Computed values

DFT-PBEsol gives ZrNiSi (Pnma) a volume of 15 Å³ per atom.
DFT-r2SCAN gives CaBeSbH (P3m1) a volume of 17 Å³ per atom.
PET-OMat-S (machine-learned potential) predicts that MgNi₂O₃ (C2/m) has a volume of 9 Å³ per atom.
DFT-PBEsol gives MgCd₄O₅ (I4/m) (uniaxially strained by +2% along [100]) a volume of 12 Å³ per atom.
As measured, HgI (I4/mmm) at ambient pressure has a volume of 34.92 Å³/atom (150 K, diffraction). rev-vdW-DF2 predicts that HgI (I4/mmm) (at 1 GPa) has a volume of 34 Å³ per atom.
DFT-r2SCAN gives BaSnBi₂ (Cmcm) a volume of 35 Å³ per atom.
SevenNet-l3i5 (machine-learned potential) predicts that CuV₃O₈ (C2/m) (+1% isotropic strain within the (010) plane) has a volume of 13 Å³ per atom.
DFT-PBEsol predicts that ZrIrSb (P6̄2m) has a volume of 19 Å³ per atom.
DFT-HSE06 predicts that In₂Ga₃P₄As (Cm) (uniaxially strained by +2% along [100]) has a volume of 23 Å³ per atom.
rVV10 predicts that InSnCrCl6 (P3) has a volume of 25 Å³ per atom.
DFT-PBEsol gives La2Ir (R-3m) a volume of 30 Å³ per atom.
SevenNet-l3i5 (machine-learned potential) predicts that Cr2Co3 (I4/mmm) has a volume of 11 Å³ per atom.